{"formula": "ordered In₀.₄Ga₀.₄Al₀.₂As", "sg": "R3m, #160", "xc": "HLE17", "remark": "doubtful: the gap is so narrow that the bands may be crossed or inverted", "computed direct band gap [eV]": 0.116}
{"formula": "Sn₃S₅Se", "sg": "P31m, #157", "case": "+1.5% (0001) biaxial strain", "xc": "HSE06+D3(BJ)", "computed direct band gap [eV]": 2.224, "E_strained − E_unstrained [meV per atom]": 4.941, "direction-averaged in-plane stress σ_ip (positive for tension) [GPa]": 2.320}
{"formula": "SiO2", "sg": "Ibam", "case": "at 6 GPa", "xc": "HSE06+D3", "computed direct band gap [eV]": 7.537, "measured": "SiO2 (P42/mnm) at ambient pressure: optical gap = 8.75 eV (single crystal, 290 K, optical absorption threshold)"}
{"formula": "HgCd₂S₂Se", "sg": "I4̄m2, #119", "xc": "PBE0", "computed direct band gap [eV]": 1.825}
{"formula": "chalcopyrite LiInS2", "sg": "I-42d", "xc": "HISS", "computed direct band gap [eV]": 3.759, "measured": "LiInS2 (orthorhombic, Pna21): band gap = 3.57 eV"}
{"formula": "YScInN₃", "sg": "I4mm, #107", "xc": "DFT-HSE06", "computed direct band gap [eV]": 1.760}
{"formula": "ordered Mg₀.₂₅Cd₀.₇₅Te", "sg": "Pmm2, #25", "case": "+3.6% [001]/[010] shear strain", "xc": "DFT (LDA)", "computed direct band gap [eV]": 0.732}
{"formula": "stibnite Sb2S3", "sg": "Pnma", "case": "+4.5% biaxial strain in the (001) plane, other dimensions held", "xc": "r2SCAN+D4", "computed direct band gap [eV]": 1.430, "measured": "unstrained Sb2S3 (Pnma): smallest direct gap = 1.72 eV (single crystal, optical absorption)"}